With PBE+D3(BJ), we obtain for Al2NP in R3m (+0.5% uniaxial strain along [11-20]) a min. optical phonon freq. at Γ (imag. as negative) of 149.3 cm-1.
Calculations on Pb2Cs2ClBr5 in Fmm2 (-2.4% (010) biaxial strain, out-of-plane dimension fixed) with PBE0@PBE yield a computed lowest direct band-gap energy E_dir of 2.854 eV.
Calculations on B27 TiSi with DFT-LDA yield a lattice parameter a of 6.410 Å, a b-axis lattice constant of 3.596 Å, a cell parameter along the c axis of 4.932 Å, a volumetric mass density of 4.438 g cm⁻³, a mean nearest-neighbour distance of 2.452 Å and a shortest Ti nearest-neighbor distance of 2.525 Å. In experiments on TiSi (Pnma), a = 6.55, b = 3.64, c = 4.99 Å (published cell of synthetic TiSi, on the paper's own axes) and the density is 4.34 g/cm³ (FeB type).
Calculations on Cs2SnI6 in Fm-3m (-3% biaxial strain in the (001) plane, other dimensions held) with PET-MAD-S 1.6+D3(BJ) (machine-learned potential) yield a min. optical phonon freq. at Γ (imag. as negative) of 16.43 cm-1.
With revPBE, we obtain for Zr3Ag in Pm-3m (-0.5% biaxial strain in the (001) plane) an atomic volume of 22 Å³ per atom. In the lab, unstrained Zr3Ag (P4/mmm) shows a volume of 20.78 Å³/atom (diffraction).
Calculations on Bi2O2Se in I4/mmm (under biaxial strain of +0.8% in the (001) plane) with HSE06@PBE yield a computed lowest direct band-gap energy E_dir of 2.152 eV.
Calculations on Sn2TlCsCl6 in P4/mmm with DFT (PBEsol) yield a directional harmonic mean hole mass ⟨1/m_h*⟩⁻¹ of 0.062 m_0.
Calculations on a 2D sheet of Bi2Te3 (strained +2% along both in-plane axes) with DFT (PBE) yield an IP of 5.5 eV.
With TPSS, we obtain for Pd3CoB2 in Fmm2 a computed band gap of 0.0 eV.
With DFT (PBEsol), we obtain for stannite CoCu2SiS4 (under 5 GPa pressure) a lattice parameter a of 5.031 Å, a cell parameter along the c axis of 10.18 Å, a volumetric mass density of 4.413 g cm⁻³, a mean nearest-neighbour distance of 2.165 Å, a shortest bond length from Cu to its first coordination sphere of 2.211 Å and a maximum first-shell bond length around copper of 2.211 Å. In the lab, CoCu2SiS4 (I-42m) at ambient pressure shows a = 5.269, c = 10.336 Å (295 K, powder XRD). In the lab, CoCu2SiS4 (tetragonal, I-42m) at ambient pressure shows a density of 3.9764 g/cm³ (calculated from X-ray cell).
Calculations on Hf2AlLiO6 in Pmm2 with DFT (PBEsol) yield a m_e* of 0.49 m_0.
Calculations on β-BiI in C2/m with PBE+D3(BJ) yield an atomic volume of 39 Å³ per atom. When it is measured, the volume is 39.78 Å³/atom (diffraction).
Calculations on BiIn in Pmmn with PBE+D4 yield a heat of formation of 0.0 eV per atom.
With DFT (PBEsol), we obtain for WSnLi2S6 in R3 an atomic volume of 21 Å³ per atom.
Calculations on Al3NiRu4NbTi in Amm2 with PET-OMat-S (machine-learned potential) (remark: without LO-TO splitting) yield a maximum zone-center phonon frequency (no LO-TO splitting) of 329 cm-1.
Calculations on Sn2CuAg5 in Pmm2 (-0.75% [100] uniaxial strain) with DFT (PBE) yield an atomic volume of 19 Å³ per atom.
With HSEsol, we obtain for In7P5As2 in C2 (C2 order with 52% unlike pairs) a computed band gap of 1.0 eV.
With DFT (PBEsol), we obtain for V2Nb2Ta2C5N in Pm (under biaxial strain of +1% in the (001) plane) an electronic DOS in a window of about ±0.4 eV centered on the Fermi energy of 0.456 states/eV per atom, a strain energy of 2.126 meV per atom and a direction-averaged in-plane stress σ_ip (positive for tension) of 3.305 GPa.
With DFT (PBEsol), we obtain for SnZrBa2O6 in P4/mmm (under biaxial strain of +2.4% in the (110) plane) a static ε_r of 43.
With DFT (PBE), we obtain for NiLaGe in P2_1/c a heat of formation of -0.7 eV per atom.
With HSE06@PBE, we obtain for Cs3LuI3Br3 in R3m (at 1 GPa) a computed lowest direct band-gap energy E_dir of 4.770 eV.
Calculations on Ga3In4Sb7 in R3m with PET-OMat-S (machine-learned potential) yield a G_VRH of 19.77 GPa, an E_Hill of 50.47 GPa, a second-order elastic constant C11 of 67.43 GPa, a second-order elastic constant C12 of 25.22 GPa, a second-order elastic constant C13 of 19.49 GPa and a second-order elastic constant C33 of 75.79 GPa.
Calculations on rock-salt KI (under 1.5 GPa pressure) with DFT (r2SCAN) yield a directional harmonic mean hole mass ⟨1/m_h*⟩⁻¹ of 0.963 m_0 and a melting point of 1191 K. Experiment gives KI (Fm-3m) at ambient pressure a melting point of 954 K (evaluated literature value).
Calculations on InGaTeSe in P2/m (at 3 GPa) with DFT (PBE) yield an electronic DOS in a window of about ±0.4 eV centered on the Fermi energy of 0.378 states/eV per atom.
With hybrid DFT (HSE06), we obtain for tetragonal rutile SnO2 (-1.5% [100] uniaxial strain) a computed lowest direct band-gap energy E_dir of 2.875 eV. In experiments on unstrained SnO2 (P42/mnm), the band gap is 3.6 eV (bulk).
With PET-OMAD-S (machine-learned potential), we obtain for PbMoCSn in Pmm2 an atomic volume of 22 Å³ per atom.
With DFT (r2SCAN), we obtain for WNbCO in Pmma an electronic DOS in a window of about ±0.2 eV centered on the Fermi energy of 0.484 states/eV per atom.
With DFT (PBEsol), we obtain for alpha-SnWO4 (under biaxial strain of +1% in the (100) plane) a maximum first-shell bond length around tin of 2.352 Å and a relative change in the (100) interplanar spacing of -0.568 %.
With DFT (PBEsol), we obtain for Sn2Ge3Si3 in R3m a computed band gap of 0.0 eV.
With DFT (r2SCAN), we obtain for Mo3TiS4Se4 in Pmm2 (under biaxial strain of +3% in the (010) plane) (remark: doubtful: the average over energy may be far from the value at the Fermi level itself, and can even change the other way) an electronic DOS in a window of about ±0.4 eV centered on the Fermi energy of 0.304 states/eV per atom.
Calculations on InNiCo2 in I4/mmm with DFT (PBEsol) yield an atomic volume of 13 Å³ per atom.
With PBE+D3(BJ), we obtain for Zn2AgMg in Fm-3m (under 12 GPa pressure) an atomic volume of 14 Å³ per atom.